## tetradymite Bi2Te2S, point defect Gd(Bi), 1 in every 14 substituted
HISS results
calculated widest band gap in the vicinity of the Fermi level: 0.979 eV
calculated HOMO-LUMO gap: 0.979 eV
total magnetic moment per cell: 7 μB
max. atomic spin moment ms: 6.998 μB
lab value: undoped Bi2Te2S (R-3m): band gap = 0.22 eV (polycrystal, from the Seebeck coefficient against temperature)

## OsBaF6 (R-3m)
PBEsol results
remark: without LO-TO splitting
highest phonon wavenumber at q = 0 (without LO–TO splitting): 621 cm-1

## Zr2VN3 (Immm)
PBEsol results
density of states within about 0.2 eV of the Fermi energy: 0.499 states/eV per atom
degree of spin polarisation around EF: 23.86 %
max. atomic spin moment ms: 1.106 μB

## Al4ScY5 (P4/mmm), point defect V(Sc)⁰, 40-atom simulation cell, with respect to the elemental phases
vdW-DF2 results
remark: doubtful: it includes the strain energy of another functional's geometry
ΔEf: 1.21 eV

## europous iodide (P21/c), (010) facet, 8.1 Å thin film
HISS results
net spin moment: 2.33 μB per atom

## ordered MoS1.75Te0.25 (P3m1), point defect V(Mo)⁰ (site 3 of 4), 36-atom simulation cell, with respect to the elemental phases
HSE06+D3(BJ) results
remark: doubtful: it includes the strain energy of another functional's geometry
ΔEf: 7.11 eV

## AsTe2 (P21), Bi substituting for Te (site 2 of 4), 1 in 24
HSE06+D3(BJ) results
calculated HOMO-LUMO gap: 0.000 eV

## In3Sc2La (P4/mmm), (101) facet, 10.3 Å thin film
r²SCAN results
calculated band gap Eg: 0.00 eV

## ZnSr2Ba (C2/m), point defect Cd(Zn), 1 in every 8 substituted
HSE06 results
substitutional energy: -0.32 eV

## CuPdMg3 (Cmcm)
PET-OMat-S (machine-learned potential) results
shear modulus (VRH average): 26.76 GPa
Young's modulus (Voigt–Reuss–Hill average): 70.04 GPa
Hill-averaged Poisson ratio: 0.308
longitudinal wave velocity of the polycrystalline aggregate: 4.534 km/s
isotropic aggregate VS: 2.386 km/s
elastic-constant Debye temperature TD: 308.0 K

## ZnHg3Se2Te2 (Pm), point defect V(Zn)⁰, 32-atom simulation cell, with respect to the elemental phases
vdW-DF3-opt2 results
ΔEf: 1.54 eV

## Al4Ca (I4/mmm), (100) facet, 10.7 Å thin film
PBEsol+D4 results
surface energy σ: 1.02 J/m^2

## InZrSc2 (I4/mmm), (100) facet, 13.1 Å thin film
r²SCAN results
average nearest-neighbor distance: 3.076 Å
slab thickness between the outermost nuclei: 10.99 Å
minimum interatomic distance: 3.015 Å

## MoWGeSi3 (P4/mmm)
LDA results
density of states within about 0.4 eV of the Fermi energy: 0.161 states/eV per atom

## Ir7Rh2 (P-31m), (10-10) surface, 8.1 Å film
BEEF-vdW results
remark: doubtful: it includes the strain energy of another functional's geometry
surface energy σ: 2.74 J/m^2

## Sn3In (I4/mmm)
HSE06 results
density of states within about 0.4 eV of the Fermi energy: 0.470 states/eV per atom